First-principles data

Compound & Symmetry & System & Method & Remark & Result & measured \\
\hline
LuCoAl & R-3m, rhombohedral & spin-unpolarized & r2SCAN & - & density 8.87 g/cm³; cohesive energy 4.55 eV/atom; states at Fermi level 0.646 per eV per atom & - \\
Hf$_3$BeN & Cmcm, orthorhombic & - & r2SCAN & - & density 12.06 g/cm³; energy above competing phases -17 meV/atom; cohesive energy 6.45 eV/atom; states at Fermi level 0.66 per eV per atom & - \\
β-silver tetraiodomercurate(II) & - & - & the RPA on the volume (on PBEsol's orbitals) & - & volume by the RPA 36.31 Å³ per atom & volume 36.01 Å³/atom (diffraction) \\
NaTiOF3 & Cc & - & r2SCAN & - & calculated least direct gap 4.12 eV & - \\
(PCl$_3$)(PIBr$_2$Cl$_2$) & Cm, monoclinic & - & r²SCAN+D4 & - & density 2.50 g/cm³ & - \\
Yb3Ni2Si2 & R-3m & - & r2SCAN & - & calculated band gap 0.00 eV & - \\
NaCaP & P-62m, hexagonal & - & r2SCAN & - & formation energy -0.97 eV/atom & - \\
LuTa3B8 & P6/mmm & - & r2SCAN & - & formation energy -0.78 eV/atom & - \\
Li6MgSiH4 & I4/mmm & - & r2SCAN & - & shear modulus 38 GPa; Young's modulus 85 GPa & - \\
Gd$_4$Pt$_5$ & P-62m, hexagonal & - & PBE & - & net magnetic moment 0.00 μB/atom & - \\
CsCu3S2 & C2/m & - & r²SCAN+rVV10 & - & density 5.60 g/cm³; energy above competing phases 17 meV/atom; cohesive energy 3.81 eV/atom & - \\
dipotassium tetrafluorozincate & Fd-3m, cubic & compare: structure & PBE & - & volume in PBE 18.35 Å³ per atom; formation energy in PBE -2.539 eV per atom & K2ZnF4 (I4/mmm): volume 15.42 Å³/atom (diffraction) \\
NbNTe & P4/nmm & - & r²SCAN+rVV10 & the magnetic order is undecided & net magnetic moment 0.06 μB/atom & - \\
K2PdTe2 & Immm & - & HSE06 & - & calculated least direct gap 1.93 eV & - \\
K2NaOsO6 & Fmm2 & - & HSE06 & - & formation energy -1.19 eV/atom & - \\
Sm$_2$Au$_9$In$_3$ & P-4m2, tetragonal & - & r2SCAN & - & density 14.16 g/cm³; states at Fermi level 0.364 per eV per atom & - \\
aluminium nitride & - & - & DD-RSH-CAM & - & calculated excess of the least direct gap over the band gap by DD-RSH-CAM 0.00 eV & - \\
palladium dibromide & R-3m, rhombohedral & - & r2SCAN & - & calculated least direct gap 0.98 eV & - \\
Na$_2$GeSe$_3$ & C2/m, monoclinic & - & r2SCAN & - & volume 28.6 Å³/atom & - \\
HgNO2 & P21/c & - & r²SCAN+rVV10 & - & calculated band gap 2.20 eV & - \\
VWNF5 & P4cc & - & r²SCAN+rVV10 & - & largest atomic moment 1.89 μB; magnetisation 0.21 T; size of the spin polarisation at Fermi level 16 %; lead of parallel spins over the best other order 12 meV per magnetic atom & - \\
HgAs$_2$ & P-3m1, trigonal & - & HSE06 & - & calculated band gap 0.62 eV & - \\
Cs$_2$PtSn & Cmcm, orthorhombic & - & r2SCAN & - & formation energy -0.25 eV/atom & - \\
digallium trisulfide & P2$_1$/c, monoclinic & - & HSE06 & - & calculated band gap 3.38 eV & Ga2S3 (Cc): band gap 3.2 eV \\